Q: What does r2SCAN meta-GGA give for yttrium(III) sulfide (R-3c, rhombohedral)?
A: The incompressibility is 76 GPa.

Task: estimate the optB86b-vdW result for Ge3Se4 (P21/c).
Answer: formation energy -0.20 eV atom⁻¹

Task: estimate the AMSET (on r2SCAN's bands) result for AgCd2AlS4 (I-42m, tetragonal).
Answer: μn in the cell 173.4 cm² V⁻¹ s⁻¹ and hole mobility in the cell 4.0 cm² V⁻¹ s⁻¹

Q: What does the Wannier-Mott model (on r2SCAN's masses and permittivity) give for α-Al4SiC4 (remark: by the Wannier-Mott model)?
A: The calculated electron–hole binding energy counted in the optical gap E_opt is 0.06 eV.

Experiment gives AlSb (F-43m) a band gap of 1.6 eV.
Q: What does HSE06 hybrid DFT give for zinc-blende aluminum antimonide?
A: The calculated energy band gap is 1.76 eV.

In experiments on W (bcc, Im-3m), the bulk modulus is 323 GPa.
Task: estimate the r2SCAN meta-GGA result for σ-phase tungsten (spin polarization neglected).
Answer: incompressibility 311 GPa

Q: What does r2SCAN meta-GGA give for WC-type ZrSe?
A: The formation energy is -1.56 eV atom⁻¹.

Task: estimate the r2SCAN meta-GGA result for the (0001) surface of Co7Zn (P-6m2).
Answer: E_surf 2.07 J m⁻²

Q: What does r2SCAN meta-GGA give for Mn6FeCo5 (Immm, orthorhombic)?
A: The G-modulus is 105 GPa and the elastic modulus is 261 GPa.

Task: estimate the the RPA on formation and cohesion (on r2SCAN's orbitals) result for NiAs-type IrSn (P63/mmc) (remark: from white Sn).
Answer: compound formation energy from RPA total energies -0.323 eV atom⁻¹

Task: estimate the r2SCAN meta-GGA result for Gd3CuO6(110) (P-1, triclinic).
Answer: E_surf 1.07 J m⁻²

Task: estimate the spin-polarised G₀W₀@HSE06 (with r2SCAN+U's spin-orbit coupling added) result for Y3VO6 (R-3).
Answer: energy separation between spin-up and spin-down conduction band minima from one-shot GW on HSE06 with spin-orbit interaction 0.92 eV, Eg (HSE06+G0W0+SOC) 3.75 eV and onset of unoccupied d states measured from EC (G0W0+SOC, HSE06 starting point) 0.00 eV

Task: estimate the r2SCAN meta-GGA result for Sc3CoC4(112) (Immm, orthorhombic).
Answer: E_surf 1.66 J m⁻²

Task: estimate the r2SCAN meta-GGA result for Mo4N3 (Imm2).
Answer: incompressibility 356 GPa

Task: estimate the r2SCAN meta-GGA result for Zn2Ge2AsP3(40-1) (C2, monoclinic).
Answer: E_surf 0.88 J m⁻²

Task: estimate the r2SCAN meta-GGA result for the (10-10) surface of Fe4AlGe (P3m1).
Answer: E_surf 1.77 J m⁻²